Au at the Cu position (Au_Cu) in CuPt6W (P4/mmm, No. 123) (substituted fraction x = 1/4) was studied in r2SCAN+rVV10, where its DOS near EF (about ±0.4 eV) equals 0.671 states/eV per atom.

A (11-20)-oriented surface of IrLaGe (P63/mmc, No. 194) (6.4-Å-thick slab) was studied in r2SCAN+SOC (remark: doubtful: it includes the strain energy of another functional's geometry), where its E_surf equals 1.4 J/m².

A (010)-oriented surface of Ga5PAs2Sb2 (Cm, No. 8) (8.2-Å-thick slab) was studied in hybrid DFT (HSE06), where its electron affinity χ equals 3.7 eV.

Be4Li3NaSb4 (I4mm, No. 107) was studied in hybrid DFT (HSE06), where its calculated density equals 4.154 g/cm3, its mean nearest-neighbour distance equals 2.677 Å, its length of lattice vector a equals 5.767 Å, its lattice constant c equals 13.63 Å, its average distance from Na to its 9 nearest neighbors equals 3.065 Å and its average distance from Li to its 9 nearest neighbors equals 3.019 Å.

Within r2SCAN+D3(BJ), an isolated sheet of GaInSSe (P3m1, No. 156) (number of layers: 2) is found to have a hole conductivity effective mass (directional harmonic mean) of 3.184 m₀.

Within r2SCAN+D3(BJ)-ATM, a neutral missing Zr atom (v_Zr) in GaAuZr4 (P4/mcc, No. 124) (24-atom simulation cell) is found to have a DOS near EF (about ±0.4 eV) of 1.034 states/eV per atom.

MgSn2O3 (Pmn21, No. 31) was studied in AK13, where its median ħω of optical transitions equals 5.175 eV.

Within HSEsol+SOC, a (11-20)-cut slab of RaO (approximately 12 Å thick, with Sr on the outermost Ra sites) is found to have an electron affinity χ of 0.7 eV.

A (001)-cut slab of RuY3Ba (thickness ≈ 13 Å, indices referred to the ordered cell, Ca substituted for the outermost Ba) was studied in DFT (r2SCAN), where its electron work function equals 3.0 eV.

Pt4BaB4 (I4/m, No. 87) was studied in DFT (PBEsol) (remark: without LO-TO splitting), where its maximum zone-center phonon frequency (no LO-TO splitting) equals 645 cm⁻¹.

Within DFT (r2SCAN), Ta at the W position (Ta_W) (next to 6 Ti and 8 W) in W5Ti2 (R-3m, No. 166) (20% Ta doping) is found to have a length of lattice vector a of 4.521 Å, a lattice constant c of 19.26 Å, a ⟨dNN⟩ (dopant site, 14-fold coordination) of 2.954 Å and a relative change in mean atomic volume of 2.474 %.

Nb at the Ge position (Nb_Ge) in chalcopyrite MgGeP2 (substituted fraction x = 1/8) was studied in DFT (PBEsol), where its substitution energy equals 0.5 eV.

A neutral missing Se atom (v_Se) (site 1 of 3) in a sheet of MoWSSe3 (36-atom supercell, elemental reference states) was studied in r2SCAN-L (remark: doubtful: it includes the strain energy of another functional's geometry), where its formation enthalpy equals 2.3 eV.

Within r2SCAN+SOC, a (311)-oriented surface of Cu3Au-type Ir3V (6.9-Å-thick slab) is found to have an electron work function of 4.8 eV.

Within DFT (PBEsol), a (100)-oriented surface of InNbTa (I4mm, No. 107) (8.7-Å-thick slab) is found to have an electron work function of 3.9 eV.

Within DFT (r2SCAN), Se at the O position (Se_O) (4-fold site) in M'-type TaYO4 (3.12% Se doping) (remark: doubtful: the cell isn't fully relaxed) is found to have a calculated widest gap in the density of states around EF of 3.713 eV and a calculated gap between the highest occupied and lowest unoccupied levels of 3.713 eV. Measurements on undoped TaYO4 (P2/c) find a band gap of 5.1 eV (powder, absorption edge and luminescence excitation).

Within r2SCAN+D3(BJ), the (100) surface of Mg5Sb (Cmmm) (4.4 Å film) is found to have a DOS near EF (about ±0.2 eV) of 0.508 states/eV per atom.

Within HISS+SOC, a (100)-oriented surface of AlIn2PSb2 (I-4m2, No. 119) (8.8-Å-thick slab) is found to have a calculated VBM–CBM gap of 1.5 eV.

C at the N position (C_N) (site 3 of 3) in CaB2N3H13 (P21/c, No. 14) (substituted fraction x = 1/12) was studied in HSE06+D3 (remark: doubtful: two programs disagree under rVV10), where its largest local magnetic moment (spin contribution) equals 0.452 Bohr magnetons.

Within DFT (PBEsol), a (010)-oriented surface of PdPtTeSe3 (Pc, No. 7) (18.0-Å-thick slab) is found to have an E_surf of 0.7 J/m².

A neutral missing La atom (v_La) (site 4 of 5) in SnInLa14 (P4/mmm, No. 123) (32-atom simulation cell) was studied in DFT (PBEsol), where its DOS near EF (about ±0.4 eV) equals 1.367 states/eV per atom.

Within DFT (r2SCAN), a (100)-oriented surface of In2Au2La (I4/mmm, No. 139) (6.5-Å-thick slab) is found to have a DOS near EF (about ±0.2 eV) of 0.610 states/eV per atom.

A (100)-oriented surface of RhRuCaC2 (I-4m2, No. 119) (3.7-Å-thick slab) was studied in rev-vdW-DF2, where its DOS near EF (about ±0.2 eV) equals 0.332 states/eV per atom.

Within hybrid DFT (HSE06), Ge at the Cu position (Ge_Cu) (site 2 of 2) in Cu3AsSe4 (I-42m, No. 121) (substituted fraction x = 1/12) (remark: doubtful: the run may have ended in a false, metastable or unconverged electronic or spin state) is found to have a substitution energy of 1.7 eV.

A neutral Zn vacancy (5-fold site) in Sr2Pd4Zn3In (P-4m2) (30-atom cell, from the pure elements) was studied in OFR2 (remark: doubtful: it includes the strain energy of another functional's geometry), where its formation enthalpy equals 1.5 eV.

Within DFT (PBEsol), Y at the Ru position (Y_Ru) in B2 RuTi (Pm-3m, No. 221) (substituted fraction x = 1/16) is found to have a substitution energy of 4.0 eV.

Within DFT (PBEsol), a (001)-oriented surface of RuTa11 (Immm, No. 71) (20.6-Å-thick slab) is found to have a calculated VBM–CBM gap of 0.0 eV.

Zn substituting for Au (6-fold site) in YPdAu4 (R3m) (1 in 16) was studied in r2SCAN+SOC, where its DOS near EF (about ±0.4 eV) equals 0.409 states/eV per atom.

Within DFT (PBEsol), a (11-20)-oriented surface of Sr3NBi (P63/mmc, No. 194) (7.2-Å-thick slab) is found to have an electron work function of 2.7 eV.

Within DFT (r2SCAN), neutral antisite Mg on the Sn sublattice (Mg_Sn) in SnAu2Mg (P4/mmm, No. 123) (32-atom simulation cell) is found to have a DOS near EF (about ±0.4 eV) of 0.306 states/eV per atom.

Within DFT (PBEsol), TaNbW2Mo4 (P2/m) is found to have a calculated VBM–CBM gap of 0.0 eV.

Within r2SCAN+SOC, a neutral missing Nb atom (v_Nb) in NbTa7N4 (P3m1, No. 156) (48-atom simulation cell) is found to have a DOS near EF (about ±0.4 eV) of 0.418 states/eV per atom.